{"formula": "lithium bismuthate", "sg": "C2/m, No. 12", "xc": "PBEsol", "remark": "without LO-TO splitting", "highest optical phonon frequency at Γ [cm^-1]": 561}
{"formula": "rhombohedral Al4C3", "sg": "R-3m", "case": "-3% biaxial strain in the (0001) plane", "measured": "Al4C3 (R-3m): highest zone-centre phonon = 864 cm⁻¹ (the highest of six Raman-active modes, at room temperature, by Raman spectroscopy, on a powder)", "xc": "PBE", "remark": "without LO-TO splitting", "highest optical phonon frequency at Γ [cm^-1]": 839}
{"formula": "stannic sulfide", "case": "freestanding sheet", "xc": "PBEsol", "remark": "without LO-TO splitting", "highest optical phonon frequency at Γ [cm^-1]": 357}
{"formula": "Ti2ZrMoSi4", "sg": "C2/m, No. 12", "xc": "MACE-MPA-0 (machine-learned potential)", "remark": "without LO-TO splitting", "highest optical phonon frequency at Γ [cm^-1]": 391}
{"formula": "Co3InO6", "sg": "R3", "xc": "PET-OMat-S (machine-learned potential)", "remark": "without LO-TO splitting", "highest optical phonon frequency at Γ [cm^-1]": 643}
{"formula": "RuNi", "sg": "P4/mmm, No. 123", "case": "uniaxially strained by +3% along [100]", "xc": "PBEsol", "remark": "without LO-TO splitting", "highest optical phonon frequency at Γ [cm^-1]": 242}
{"formula": "chalcopyrite BeSiN2", "sg": "I-42d", "case": "+2.4% uniaxial strain along [001]", "xc": "PBE", "remark": "without LO-TO splitting", "highest optical phonon frequency at Γ [cm^-1]": 860}
{"formula": "PbSiAs2", "sg": "R3m, No. 160", "xc": "revPBE+D3(BJ)", "remark": "without LO-TO splitting", "highest optical phonon frequency at Γ [cm^-1]": 453}
{"formula": "Cu2CN2", "sg": "I4/mmm", "case": "-0.75% biaxial strain in the (100) plane", "xc": "MACE-MPA-0 (machine-learned potential)", "remark": "without LO-TO splitting", "highest optical phonon frequency at Γ [cm^-1]": 1927}
{"formula": "Pb2CGe", "sg": "R3m, No. 160", "xc": "PET-OMat-S (machine-learned potential)", "remark": "without LO-TO splitting", "highest optical phonon frequency at Γ [cm^-1]": 440}
{"formula": "NiO", "sg": "P42/mmc", "case": "+2% uniaxial strain along [100]", "measured": "unstrained NiO (R-3m): highest zone-centre phonon = 398.6 cm⁻¹ (295 K, infrared reflectivity)", "xc": "PBEsol", "remark": "without LO-TO splitting", "highest optical phonon frequency at Γ [cm^-1]": 675}
{"formula": "cubic tricopper nitride", "case": "uniaxially strained by -1.2% along [001]", "measured": "Cu3N (cubic anti-ReO3, Pm-3m): highest zone-centre phonon = 629.1 cm⁻¹ (film, FTIR reflectivity and transmissivity)", "xc": "PET-MAD-S 1.6 (machine-learned potential)", "remark": "without LO-TO splitting", "highest optical phonon frequency at Γ [cm^-1]": 728}
{"formula": "SnSi2O6", "sg": "C2", "case": "-1.5% uniaxial strain along [100]", "xc": "PBEsol", "remark": "without LO-TO splitting", "highest optical phonon frequency at Γ [cm^-1]": 1054}
{"formula": "ScInN2", "sg": "R-3m, No. 166", "xc": "MACE-MPA-0 (machine-learned potential)", "remark": "without LO-TO splitting", "highest optical phonon frequency at Γ [cm^-1]": 555}
{"formula": "hexagonal cadmium(II) telluride", "sg": "P6_3mc, No. 186", "measured": "CdTe (F-43m): highest zone-centre phonon = 141 cm⁻¹ (Raman scattering)", "xc": "PBEsol", "remark": "without LO-TO splitting", "highest optical phonon frequency at Γ [cm^-1]": 145}
{"formula": "ZnSiN2", "sg": "P-6m2", "xc": "LDA", "remark": "without LO-TO splitting", "highest optical phonon frequency at Γ [cm^-1]": 740}